Calculated properties

1. TaVO5(0 1 0) surface (P21/m, no. 11), film 7.5 angstroms in thickness: DFT-PBE surface energy per unit area 0.48 J/m²
2. PdNiGeSi(0 1 0) surface (Pmn21, no. 31), film 10.9 angstroms in thickness: DFT-PBEsol average DOS within approximately ±0.2 eV of the Fermi level 0.411 states/eV per atom
3. Laves phase KBi2, neutral vacancy on the K sublattice (VK), 24-atom supercell: DFT-r2SCAN mean outward displacement of first-shell atoms from the defect site -0.024 angstrom, maximum host-atom displacement Δr_max 0.230 angstrom
4. InAgTe2(1 0 0) surface (P-421m, no. 113), film 3.7 angstroms in thickness: DFT-PBE calculated minimum direct energy gap 0.723 eV; vs lab value: bulk InAgTe2 (I-42d): smallest direct gap 1.12 eV (300 K, absorption)
5. beta-InGaO3(1 0 0) surface, film 6.5 angstroms in thickness: revPBE+D3(BJ) E_vac − E_VBM 6.70 eV
6. In2TeSe (P3m1, no. 156): PET-MAD-S 1.6+D3(BJ) (machine-learned potential) volume 32.2 Å³ per atom
7. YSc2Al2N5 (R3m, no. 160), neutral vacancy on the Sc sublattice (VSc) (site 1 of 2), 40-atom supercell: DFT-PBEsol mean outward displacement of first-shell atoms from the defect site 0.125 angstrom, maximum host-atom displacement Δr_max 0.131 angstrom
8. ZrTiCSe (R3m), Te substituting for Se, 1 in 7: DFT-PBEsol a-axis length 3.364 angstrom, lattice constant c 18.34 angstrom, average bond length at the dopant site (6 nearest neighbors) 2.790 angstrom, per-atom volume change ΔV/V0 1.768 %
9. half-Heusler HfPtGe (F-43m), (110) surface, 4.3 Å film: DFT-PBEsol surface energy per unit area 1.99 J/m²
10. ZrGeSi4N8 (Pm, no. 6): TPSS (remark: doubtful: it includes the strain energy of another functional's geometry) ΔE_mix vs. P21/m GeSi2N4 and P21/m ZrSi2N4 38.98 meV per atom
11. VCrBr6, 2D slab: DFT-r2SCAN workfunction 6.20 eV
12. Sn2Si5Ge7 (Cm), Ga substituting for Si (site 3 of 5), 1 in 15: r2SCAN+rVV10 (remark: doubtful) substitutional energy -0.35 eV
13. rocksalt stannous telluride(0 0 1) surface, film 15.7 angstroms in thickness: DFT-PBEsol electron affinity 3.91 eV; vs lab value: SnTe (cubic, Fm-3m): electron affinity 4.5 eV (298 K)
14. W2MoSi4Ge2(0 0 1) surface (C2, no. 5), film 13.4 angstroms in thickness: HSEsol calculated band-gap energy 0.00 eV
15. Ti2SiGe (C2/m, no. 12), As atom occupying a Si lattice site (AsSi), x_As = 14.3%: DFT-r2SCAN a-axis length 5.865 angstrom, length of lattice vector b 7.415 angstrom, lattice constant c 2.930 angstrom, average bond length at the dopant site (12 nearest neighbors) 2.887 angstrom, per-atom volume change ΔV/V0 1.564 %
16. orthorhombic zinc monoarsenide: PET-OMat-S (machine-learned potential) volume 20.1 Å³ per atom; vs lab value: volume 19.49 Å³/atom (300 K, diffraction)
17. GaAl3O6 (R3), Hg substituting for Ga, 1 in 4: PW91 (remark: doubtful: it includes the strain energy of another functional's geometry) substitutional energy 6.40 eV
18. AgTaS3 (Cmcm), (110) surface, 9.9 Å film: rev-vdW-DF2 E_vac − E_VBM 5.69 eV
19. AlCu (R-3m, no. 166): DFT (LDA) (remark: doubtful: it includes the strain energy of another functional's geometry) enthalpy of formation -0.10 eV/atom; vs lab value: AlCu (η2, C2/m): formation enthalpy -39.9 kJ/mol
20. GeSiO4(1 0 0) surface (P-421m, no. 113), film 8.7 angstroms in thickness: DFT-r2SCAN electron affinity 5.39 eV
21. TiMo (Cmmm), (100) surface, 11.1 Å film: DFT (LDA) average DOS within approximately ±0.2 eV of the Fermi level 1.379 states/eV per atom
22. Zn3SSe2 (P3m1, no. 156): HSE06@PBE calculated largest gap near EF 2.265 eV, calculated gap between the highest occupied and lowest unoccupied levels 2.265 eV
23. Ge3Si (P3m1, no. 156): DFT-HSE06 calculated minimum direct energy gap 0.660 eV
24. RhCo(11-20) surface (P-6m2, no. 187), film 6.5 angstroms in thickness: PET-OMat-S (machine-learned potential) surface energy per unit area 2.37 J/m²